Simulation summary

- SrSn3Se4 (space group Pm-3m): r2SCAN energy of formation -0.88 eV per atom
- Pt1 Rh2 Zn1 (space group Cmmm): r2SCAN energy of formation -0.22 eV per atom
- Au2 Mg1 Ta1 (space group Pmmm), using the MgTaIr2 cell parameters: HSE03+SOC density of states within about 0.2 eV of the Fermi level 0.498 states/eV per atom, mean Fermi velocity 5.477 10⁵ m/s
- Ba1 Bi1 Ca1 F1 (space group P4/nmm): BEEF-vdW elastic constant C33 35.12 GPa, elastic constant C44 13.34 GPa, Poisson's ratio (Hill average) 0.287, longitudinal speed of sound in a polycrystal 2.941 km/s, transverse speed of sound in a polycrystal 1.609 km/s, elastic Debye temperature 168.1 K
- Ge1 Ta1 (space group Cmcm): HSE06 theoretical band gap 0.00 eV
- B1 C4 Cu1 N4 (space group P-43m), +2.4% equibiaxial strain in (111): r²SCAN+D3(BJ) lowest optical phonon at the zone centre (negative if imaginary) 83.69 cm⁻¹, mean electronic relative permittivity 3.120, long-wavelength refractive index (mean over directions) 1.766, birefringence (extraordinary less ordinary index) -0.033
- Al4 As3 Ga1 P2 (space group I-4m2), under uniaxial strain of +1.5% in the [110] direction, other dimensions fixed: HSE06 theoretical band gap 2.12 eV
- Ca2 N4 Ti1 Zr1 (space group P2/m), external pressure of 4 GPa: r2SCAN volume 12.2 Å³ per atom
- Cu1 In1 Se2 (space group P-4m2), -1.5% equibiaxial strain in (001): B3LYP (remark: doubtful: the run may have ended in a false, metastable or unconverged electronic or spin state) theoretical band gap 0.00 eV [experimental value: Cu1 In1 Se2 (phase not stated): band gap 1.03 eV (single crystal, band-to-band emission peak, p-type, photoluminescence)]
- Ga1 Te1 (space group R-3m), +0.75% axial strain in the [11-20] direction: r²SCAN+D3(BJ) (remark: without LO-TO splitting) top optical phonon 290 cm⁻¹ [experimental value: unstrained Ga1 Te1 (monoclinic layered, C2/m): highest zone-centre phonon 283 cm⁻¹ (single crystal, 300 K, micro-Raman)]
- Hf6Mn3Ni2Ir (space group Immm): LDA (remark: doubtful: it includes the strain energy of another functional's geometry) energy of mixing from Hf2MnIr and Hf2MnNi in the Fm-3m structure 9.236 meV/atom
- Al1 C1 Ga1 Y2 (space group P4/mmm): HSE06 elastic constant C33 188.1 GPa, elastic constant C44 87.46 GPa, Poisson's ratio (Hill average) 0.201, longitudinal speed of sound in a polycrystal 6.264 km/s, transverse speed of sound in a polycrystal 3.832 km/s, elastic Debye temperature 470.5 K
- Hf2Al (space group P63/mmc): SCAN+rVV10 energy of formation -0.29 eV per atom
- Ga1 Rh1 S1 (space group Pmn2_1), -1% axial strain in the [010] direction: PET-MAD-S 1.6 (machine-learned potential) volume 16.2 Å³ per atom
- MnW2Co3Pt3Ni3 (space group P-1): r2SCAN density 14.66 g/cm³, mean distance to the nearest neighbour 2.568 Å, lattice constant a 5.184 Å, lattice constant b 5.255 Å, lattice constant c 6.438 Å, mean distance from Mn to its 12 nearest neighbours 2.642 Å
- Lu2ZrO5 (space group C2/c): WC (remark: doubtful: it includes the strain energy of another functional's geometry) energy of formation -3.62 eV per atom
- Cs1 Rb1 Te1 (space group P4/nmm), +3% equibiaxial strain in (001): DD-RSH-CAM theoretical smallest direct gap 3.701 eV
- Al3 In2 N2 Sb3 (space group R3m): PBEsol density of states within about 0.2 eV of the Fermi level 0.300 states/eV per atom
- Al2 As2 Cs2 S1 (space group C2/m), external pressure of 8 GPa: LDA volume 23.5 Å³ per atom
- F6 Sr1 Ti1 (space group R-3m), -2.25% equibiaxial strain in (0001): SOGGA static permittivity 19.1
- NaHg2GaS4 (space group I-42m): PBEsol bulk modulus 49 GPa
- B2 In1 Sb4 Sc1 (space group I-42m): revTPSS volume 23.9 Å³ per atom
- Hg3 Li1 Pd2 Y6 (space group I4mm): PBEsol lowest optical phonon at the zone centre (negative if imaginary) 36.38 cm⁻¹
- Co1 Ge2 (space group Pnnm): LAK (remark: doubtful: it includes the strain energy of another functional's geometry) energy relative to the I4/mcm structure 23.47 meV/atom
- Sn4S2SeTe (space group C2/m): optPBE-vdW energy of formation -0.46 eV per atom
- B2 Ca1 O6 Sn1 (space group R-3c): r2SCAN theoretical band gap 4.69 eV
- Fe1 Ir1 Pt2 (space group Pmmm): PET-OMat-S (machine-learned potential) (remark: not the ground state) shear modulus (Hill average) 91.86 GPa, Young's modulus (Hill average) 240.3 GPa, Poisson's ratio (Hill average) 0.308, longitudinal speed of sound in a polycrystal 4.270 km/s, transverse speed of sound in a polycrystal 2.249 km/s, elastic Debye temperature 306.4 K
- Ni2 Si2 Yb1 (space group I4/mmm), (100) in-plane biaxial strain of +1.5%, no out-of-plane cell relaxation: r2SCAN (remark: without LO-TO splitting) top optical phonon 354 cm⁻¹
- Be1 Pd2 (space group I4/mmm): HSE06 theoretical band gap 0.00 eV
- La1 Pt1 Te1 (space group P-6m2): HSE12 theoretical band gap 0.00 eV
- LaIr2B2C (space group I4/mmm): vdW-DF3-opt1 theoretical band gap 0.00 eV
- Al1 Ni4 Zn3 (space group I4/mmm), using the Pt4Zn3Al cell parameters: HSE06 lowest optical phonon at the zone centre (negative if imaginary) 90.45 cm⁻¹